First-principles data

compound & space group & measured & method & result \\
\hline
In6WO12 & R-3 & volume 12.19 Å³/atom (diffraction) & DFT-PBE & volume 12.8 Å³ per atom \\
PbMgCdO4 & Cmc21 & - & DFT-r2SCAN & net moment 0.00 μB per atom \\
CALGO & I4mm & - & DFT-PBE & largest atomic moment 6.78 μB; magnetisation 0.00 T; lead of parallel spins over the best other order -2 meV per magnetic atom \\
MnSn2 & I4/mcm & ordered moment 2.33 μB (for Mn, neutron diffraction) & r²SCAN+rVV10 & largest atomic moment 3.52 μB; magnetisation 0.00 T; size of the spin polarisation at Fermi level 0.0 %; lead of parallel spins over the best other order -87 meV per magnetic atom \\
Ta$_4$Mo$_5$ & P$\bar{3}$m1 & - & DFT-r2SCAN & energy of formation -0.20 eV per atom \\
Os2MnSi & Fm-3m & - & DFT-PBE & largest atomic moment 2.79 μB; magnetisation 0.00 T; size of the spin polarisation at Fermi level 0.0 %; lead of parallel spins over the best other order -32 meV per magnetic atom \\
CH$_3$SCl$_3$ & P$\bar{1}$ & - & r²SCAN+D4 & calculated band gap 2.78 eV \\
Sr$_2$PtTiO$_5$ & Pmm2 & - & DFT-HSE06 & calculated least direct gap 2.73 eV; density 6.95 g/cm³; energy above competing phases 38 meV/atom \\
MoSCl3 & C2/c & - & r²SCAN+U+rVV10 & energy of formation -0.90 eV per atom \\
inverse spinel Mn$_2$FeO$_4$ & Imma & Mn2FeO4 (spinel): saturation moment per atom 0.221 μB & DFT-r2SCAN & net moment 0.00 μB per atom \\
scheelite-type lutetium orthovanadate & I4$_1$/a & LuVO4 (I41/amd): band gap 3.8 eV (single crystal) & DFT-HSE06 & calculated band gap 4.17 eV \\
Ba$_4$Bi$_2$O & I4mm & - & DFT-PBE & density 6.09 g/cm³; cohesive energy 3.71 eV/atom \\
VNBr$_2$ & Pmmn & - & r²SCAN+rVV10 & volume 26.7 Å³ per atom \\
MnFeIr & I4mm & - & DFT-r2SCAN & net moment 0.00 μB per atom \\
RbZn$_4$SiSb$_2$ & P4/mmm & - & r²SCAN+rVV10 & net moment 0.00 μB per atom \\
cubic barium stannate & - & smallest direct gap 3.5 eV (cubic perovskite, approximate), density 7.238 g/cm³ & r²SCANh & calculated least direct gap 3.00 eV; density 7.23 g/cm³; energy above competing phases -38 meV/atom \\
Cs2LiF3 & Cmcm & - & r²SCAN0 & net moment 0.00 μB per atom \\
LaMnSiF & P4/nmm & - & r²SCAN+rVV10 & volume 18.0 Å³ per atom \\
Ar$_2$K$_2$PtS$_2$ & Cmmm & - & DFT-r2SCAN & net moment 0.00 μB per atom \\
AgBS$_2$ & I$\bar{4}$2d & - & r²SCANh & energy of formation -0.35 eV per atom \\
Li$_3$Y$_3$NiSi$_2$ & P$\bar{6}$2m & - & DFT-r2SCAN & volume 19.9 Å³ per atom \\
LiNiRuO$_4$ & C2 & - & r²SCAN+U & largest atomic moment 1.57 μB; magnetisation 0.00 T; lead of parallel spins over the best other order -80.3 meV per magnetic atom \\
Sc$_3$SeBr$_7$ & P3m1 & - & DFT-HSE06 & calculated band gap 3.44 eV \\
Mn$_3$ReO$_6$ & Pc & Mn3ReO6 (P21/c): ordered moment 4.5 μB (for Mn, 10 K, powder neutron diffraction) & DFT-r2SCAN & largest atomic moment 4.02 μB; magnetisation 0.00 T; lead of parallel spins over the best other order -53 meV per magnetic atom \\